DFT results

Within PET-OMat-S (machine-learned potential), intermetallic HfTiAl2 (space group Cmmm) is found to have a cell volume per atom of 18 Å3/atom.
intermetallic Hf2PdNi3Al2 (space group P-4m2) was studied in optB86b-vdW, where its cell volume per atom equals 14 Å3/atom.
Sr2SeS2 (space group C2/m) was studied in PET-MAD-S 1.6 (machine-learned potential), where its cell volume per atom equals 27 Å3/atom.
cadmium magnesium sulfide (CdMgS2) (space group Pmn21) (uniaxial strain ε = -1.2% along [001]) was studied in CHGNet 0.3.0+D3(BJ) (machine-learned potential), where its cell volume per atom equals 24 Å3/atom.
As measured, Sr2CaMoO6 (P21/c) has a volume of 13.79 Å³/atom (diffraction). Within SevenNet-0+D3(BJ) (machine-learned potential), Sr2CaMoO6 (space group C2/m) is found to have a cell volume per atom of 14 Å3/atom.
Be2HgZnTe4 (space group P3m1) was studied in r2SCAN, where its cell volume per atom equals 27 Å3/atom.
Sn2PtSSe5 (space group P3m1) (at 4 GPa) was studied in optB86b-vdW, where its cell volume per atom equals 22 Å3/atom.
Within HSE06, intermetallic ScPd2In2 (space group P-3m1) is found to have a cell volume per atom of 20 Å3/atom.
Ag6AsPS8 (space group Pm) was studied in PBEsol, where its cell volume per atom equals 21 Å3/atom.
Within r2SCAN, intermetallic La3Zn2Ga (space group P4/mmm) (biaxial ε∥ = -0.75%, (100) plane) is found to have a cell volume per atom of 26 Å3/atom.
intermetallic ScFe2In (space group Fm-3m) was studied in r2SCAN (remark: doubtful), where its cell volume per atom equals 16 Å3/atom.
Within r2SCAN+D4, BeCd4S5 (space group I-4) (at 2 GPa) is found to have a cell volume per atom of 22 Å3/atom.
Within AM05, LaPdCu2 (space group R3m) is found to have a cell volume per atom of 19 Å3/atom.
Co2NiSi3P6 (space group C2) (biaxial ε∥ = +1.2%, (010) plane) was studied in PBEsol, where its cell volume per atom equals 16 Å3/atom.
SnNI (space group P4/nmm) was studied in LDA+U, where its cell volume per atom equals 21 Å3/atom.
Within r2SCAN, Ga2PSb (space group P-4m2) is found to have a cell volume per atom of 24 Å3/atom.